Simulation summary

LDA predicts that Ga6N2As3Sb (space group P3m1) has an atomic volume of 19.0 Å³ per atom.
MACE-MPA-0 (machine-learned potential) gives trigonal ZnSiN₂ (space group P3m1, trigonal) a G_Hill of 87.13 GPa, an isotropic Young's modulus in the Voigt–Reuss–Hill (VRH) scheme of 222.3 GPa, a second-order elastic constant C11 of 289.1 GPa, a second-order elastic constant C12 of 105.1 GPa, a second-order elastic constant C13 of 76.16 GPa and a second-order elastic constant C33 of 401.6 GPa.
revPBE gives WMoO6 (space group Pm) (-3% biaxial strain in the (001) plane) (remark: doubtful) a CBM effective mass of 0.55 mₑ.
PBE gives monoclinic ordered Hf₀.₂Zr₀.₆Ti₀.₂N (space group Cm, monoclinic) an electronic DOS in a window of about ±0.2 eV centered on the Fermi energy of 0.359 states/eV per atom.
PBE predicts that rhombohedral ordered Si₀.₅Sn₀.₅ (space group R3m, rhombohedral) has an atomic volume of 27.9 Å³ per atom.
PET-OMAD-S (machine-learned potential) predicts that Ca2CuO2Cl2 (space group I4/mmm) has an atomic volume of 15.6 Å³ per atom. In experiments on it, the volume is 15.99 Å³/atom (diffraction).
EAM (force field) predicts that tetragonal Pd₆PtFe₇ (space group P4/mmm, tetragonal) has an atomic volume of 13.3 Å³ per atom.
PBE gives hexagonal Pt₅La (space group P6/mmm, hexagonal) (+3.6% [11̄00]/[112̄0] shear strain) an E_strained − E_unstrained of 4.789 meV/atom and a shear stress τ of 2.262 GPa.
PBEsol gives EuGe2-type BaSi₂ a unit-cell edge length a of 4.048 Å, a c of 5.207 Å, a ρ of 4.348 g/cm3, an average nearest-neighbor distance of 2.702 Å, a shortest center-to-vertex distance in the Ba coordination polyhedron of 3.283 Å and a longest center-to-vertex distance in the Ba coordination polyhedron of 3.283 Å. Experimentally, it has a = 4.065, c = 5.347 Å (polycrystal, powder XRD) and a density of 4.26 g/cm³ (high-pressure form, EuGe2 type).
HSE06@PBE gives rhombohedral ordered Ge₁.₅Si₁.₅N₄ (space group R3̄m, rhombohedral) ((0001) biaxial strain, ε_∥ = +1.5%, ε_⊥ = 0) a calculated minimum direct band gap of 2.734 eV.
revTPSS predicts that orthorhombic Ag₂TeO₃ (space group Pma2, orthorhombic) has a CBM effective mass of 0.72 mₑ.
PBE gives tetragonal Ga₂AuNiBa (space group P4/nmm, tetragonal) an atomic volume of 21.6 Å³ per atom.
MACE-MPA-0 (machine-learned potential) predicts that tetragonal NiLa₂SiS₆ (space group P4/mmm, tetragonal) has an atomic volume of 19.4 Å³ per atom.
WC predicts that cubic TaScSn₂O₆ (space group Fm3̄m, cubic) has a calculated bandgap of 1.79 eV.
optB88-vdW gives a nanosheet of ZrSSe a CBM effective mass of 0.44 mₑ.
PBEsol predicts that trigonal ordered Ga₀.₅Al₀.₅As₀.₅Sb₀.₅ (space group P3m1, trigonal) (+5.4% [11̄00]/[0001] shear strain) (remark: without LO-TO splitting) has a highest phonon wavenumber at q = 0 (without LO–TO splitting) of 353 1/cm.